Computed values

Experimentally, NaNO2 (Imm2) at ambient pressure has an optical gap of 3.14 eV (293 K). When ferroelectric NaNO2 (at a pressure of 2.5 GPa) is calculated with r2SCAN, the calculated minimum direct band gap is 2.907 eV. When Sr2GeO4 in P21/m, monoclinic is calculated with MS-B86bl, the calculated minimum direct band gap is 4.047 eV. When Mo2TiSi3 in Amm2 (+1.5% uniaxial strain along [010]) is calculated with HSE06, the calculated E_g is 0.0 eV. Experimentally, unstrained LiO (P63/mmc) has a highest zone-centre phonon of 788 cm⁻¹ (powder, Raman). We ran PBEsol on LiO in C2/m, monoclinic (-1.2% uniaxial deformation along [010]) (remark: without LO-TO splitting) and found that its highest-frequency Γ mode without LO–TO splitting is 882 cm-1. When TaGe2 in Fddd, orthorhombic is calculated with optB88-vdW, the electronic density of states near the Fermi level (within about 0.2 eV) is 0.378 states/eV per atom. We ran WC on Cs2CaO2 in P-3m1, trigonal and found that its softest optical mode frequency at q = 0 (negative if unstable) is 42.80 cm-1. When ordered RbMg0.5Cd0.5F3 in Fm-3m, cubic is calculated with r2SCAN (remark: doubtful: two programs disagree under PBEsol), the directionally averaged hole effective mass (harmonic mean) is 8.562 m_0. We ran PBEsol on AgHTe in P21/m, monoclinic and found that its average Ag-site bond length (10 nearest neighbors) is 2.953 Å. We ran r2SCAN on Zn2SeTe in I-42d and found that its m_e* is 0.12 m_0. We ran rev-vdW-DF2 on Ru2Si3 in I4/mmm, tetragonal and found that its ΔH_f is -0.3 eV/atom. When BC8 Si (-2% (001) biaxial strain) is calculated with SCC-DFTB (tight binding), the strain-induced change in total energy is 10.57 meV/atom and the average in-plane normal stress (+ tensile, − compressive) is -4.692 GPa. When Cs3AuI2 in I4/mmm (on the lattice of Rb3AuI2) is calculated with LDA (remark: without LO-TO splitting), the highest-frequency Γ mode without LO–TO splitting is 108 cm-1. When Mg6Ir2Cu in P-3m1, trigonal is calculated with PBEsol (remark: without LO-TO splitting), the highest-frequency Γ mode without LO–TO splitting is 342 cm-1. When ordered Rh3As1.5P0.5 in Fmm2, orthorhombic is calculated with PET-MAD-S 1.6 (machine-learned potential), the θ_D^el is 266.7 K. When ordered W0.5Mo0.5O3 in R3m, rhombohedral is calculated with N12, the softest optical mode frequency at q = 0 (negative if unstable) is 36.96 cm-1, the average electronic part of the relative permittivity is 5.533 and the n_avg (long-wavelength limit, mean over directions) is 2.352. We ran r2SCAN on B4PAsSb2 in Pmm2, orthorhombic and found that its m_e* is 0.33 m_0. We ran r2SCAN on Hf2CrMn3 in R-3m, rhombohedral (+1.5% axial strain along [1-100] at fixed cross-section) (remark: doubtful) and found that its softest optical mode frequency at q = 0 (negative if unstable) is 133.3 cm-1. When ordered GeS0.6Te0.4 in C2/m, monoclinic is calculated with SevenNet-l3i5 (machine-learned potential), the shear modulus (VRH average) is 27.58 GPa, the isotropic Young's modulus in the Voigt–Reuss–Hill (VRH) scheme is 68.85 GPa, the Poisson's ratio (Hill) is 0.248, the longitudinal wave velocity of the polycrystalline aggregate is 3.986 km s⁻¹, the transverse sound velocity v_t of the polycrystalline aggregate is 2.307 km s⁻¹ and the θ_D^el is 268.5 K. We ran RS-DDH on NaNbF6 in Fm-3m (on the lattice of InNbF6) and found that its calculated minimum direct band gap is 12.02 eV. We ran r2SCAN on AgCuHgSnTe4 in I-4, tetragonal (remark: without LO-TO splitting) and found that its highest-frequency Γ mode without LO–TO splitting is 182 cm-1. We ran HSEsol+SOC on niggliite (PtSn) (+1.6% (11-20) biaxial strain) and found that its softest optical mode frequency at q = 0 (negative if unstable) is 78.60 cm-1. We ran PET-OMat-S (machine-learned potential) on BaIr2Sb2 in I4/mmm, tetragonal (remark: without LO-TO splitting) and found that its highest-frequency Γ mode without LO–TO splitting is 198 cm-1. When YAu2Sn in I4/mmm is calculated with vdW-DF2, the volume per atom is 24 Å3/atom. As measured, unstrained ZnSe (zinc blende, F-43m) has a highest zone-centre phonon of 205 cm⁻¹ (powder, 300 K, Raman scattering). We ran PBEsol on zinc-blende ZnSe in F-43m (+1% biaxial strain in the (110) plane) (remark: without LO-TO splitting) and found that its highest-frequency Γ mode without LO–TO splitting is 207 cm-1.